Simulation summary

r2SCAN and r2SCAN+rVV10 predicts that TlRb₃Cl₆ (space group P2₁/c, no. 14) has a static k value of 7.
r2SCAN gives La₄As₂O₃S₆ (space group Iba2, no. 45) a static k value of 13.
r2SCAN and HSE06 gives Ru₂Ag₂O₇ (space group C2/m, no. 12) a static k value of 12.
r2SCAN predicts that InGa7As8 (space group F-43m) has a static k value of 14.
r2SCAN and r2SCAN+rVV10 predicts that Ba₄OCl₆ (space group P6₃mc, no. 186) has a static k value of 8.
r2SCAN predicts that Sc₂Se₂S (space group Immm, no. 71) has a static k value of 21.
r2SCAN+U and HSE06 gives CoZnCa₄Si₄O₁₄ (space group P4̄, no. 81) a static k value of 11.
r2SCAN gives CdNaPO₄ (space group Pnma, no. 62) a static k value of 7.
r2SCAN and r2SCAN+rVV10 predicts that Sr₂GeSe₂S₂ (space group Ama2, no. 40) has a static k value of 11.
r2SCAN predicts that sanbornite (BaSi₂O₅) has a static k value of 8. When BaSi2O5 (Pnma) is measured, the static permittivity is 6.7 (polycrystal, 92% dense, Hakki-Coleman resonator).
r2SCAN predicts that CdMgSi₂P₄ (space group I4̄, no. 82) has a static k value of 11.
r2SCAN gives CaMgTe₂O₆ (space group C2/c, no. 15) a static k value of 9.